* Ti4InSiC2 (P-6m2): DFT-LDA density of states within about 0.2 eV of the Fermi energy 0.386 states/eV per atom
* orthorhombic Ca4Bi6O13 (Amm2, No. 38), at a pressure of 15 GPa: DD-r2SCANH calculated minimum vertical band gap 3.292 eV; vs expt.: Ca4Bi6O13 (Amm2) at ambient pressure: band gap = 2.82 eV (powder, diffuse reflectance)
* cubic PtAg3 (Pm-3m, No. 221), at a pressure of 8 GPa: DFT-LDA (remark: without LO-TO splitting) maximum zone-center phonon frequency (no LO-TO splitting) 218 1/cm
* orthorhombic PbO2 (plumbic oxide) (Pnnm, No. 58): r²SCAN (remark: without LO-TO splitting) maximum zone-center phonon frequency (no LO-TO splitting) 637 1/cm; vs expt.: PbO2 (P42/mnm): highest zone-centre phonon = 653 cm⁻¹ (Raman)
* rhombohedral Ta2MoN3 (R32, No. 155), uniaxially strained by -1% along [0001]: rev-vdW-DF2 density of states within about 0.2 eV of the Fermi energy 0.386 states/eV per atom, strain energy per atom 2.236 meV per atom, σ_uniaxial (tensile > 0) -6.792 GPa
* rhombohedral BSe (boron monoselenide) (R-3m, No. 166), ε_biax = -2% in the (0001) plane: HSE06+D3(BJ) calculated minimum vertical band gap 4.171 eV
* LaCoP (I41md), -0.8% biaxial strain in the (001) plane: GGA-PBEsol density of states within about 0.2 eV of the Fermi energy 0.968 states/eV per atom, strain energy per atom 1.316 meV per atom, direction-averaged in-plane stress σ_ip (positive for tension) -1.541 GPa
* monoclinic In3AlP3As (Cm, No. 8): DFT-LDA (remark: doubtful: it includes the strain energy of another functional's geometry) formation energy -0.3 eV per atom
* monoclinic CaNi3ZnAl (P2/m, No. 10): BLYP formation energy -0.5 eV per atom
* monoclinic Ca2Sn3O8 (C2/m, No. 12): r²SCAN volume 14 Å3/atom
* CaPbScIn (F-43m): SOGGA (remark: without LO-TO splitting) maximum zone-center phonon frequency (no LO-TO splitting) 186 1/cm
* orthorhombic Sr2CdO3 (Imm2, No. 44): HSE electron effective mass 0.34 mₑ
* monoclinic Se (elemental selenium) (C2, No. 5): PET-OMAD-S (machine-learned potential) frequency of the highest optical mode at Γ in the computed cell 217.7 1/cm
* Ba3Ti2O7 (Fmm2), at 5 GPa: GGA-PBEsol cell length a 5.567 Å, b lattice parameter 20.88 Å, lattice constant c 5.567 Å, crystal density 6.363 g cm⁻³, mean nearest-neighbour distance 2.140 Å, shortest Ba–neighbor distance in the first coordination shell 2.660 Å
* orthorhombic Rb2NaAgTiSe4 (C222, No. 21): HSE calculated VBM–CBM gap 2.3 eV
* orthorhombic Ti3NbN4 (Pmm2, No. 25): AM05 calculated VBM–CBM gap 0.0 eV
* monoclinic MgGa2S2Te2 (C2, No. 5): AK13 (remark: doubtful) hole effective mass m_h* harmonically averaged over directions 0.520 mₑ
* monoclinic Ag2CdGeSe3Te (Cm, No. 8), ε_biax = +1.6% in the (010) plane: r²SCAN volume 28 Å3/atom
* cubic MgHf3O4 (Pm-3m, No. 221): SCAN density of states within about 0.2 eV of the Fermi energy 0.516 states/eV per atom
* ScGaAlN3 (I4mm), at 10 GPa: MN12-L calculated minimum vertical band gap 1.534 eV
* Mg3Hf2ZrO9 (Cmmm): GGA-PBEsol (remark: without LO-TO splitting) maximum zone-center phonon frequency (no LO-TO splitting) 884 1/cm
* zinc-blende indium monophosphide, +2.4% shear deformation between [110] and [001]: PBEsol on HSE06 bands with spin–orbit coupling orientation-averaged electron mobility at 300 K 4042 cm² V⁻¹ s⁻¹, isotropically averaged hole mobility (T = 300 K) 267.2 cm² V⁻¹ s⁻¹; vs expt.: unstrained InP (cubic, F-43m): electron mobility = 4600 cm²/(V s) (300 K); unstrained InP (zincblende, F-43m): hole mobility = 0.015 m²/(V s) (298 K)
* monoclinic AgGa2S3I (Cm, No. 8): r²SCAN (remark: without LO-TO splitting) maximum zone-center phonon frequency (no LO-TO splitting) 364 1/cm
* hexagonal WTiGe2 (P-6m2, No. 187): optB88-vdW density of states within about 0.2 eV of the Fermi energy 0.576 states/eV per atom, mean magnitude of the group velocity on the Fermi surface 3.905 10⁵ m/s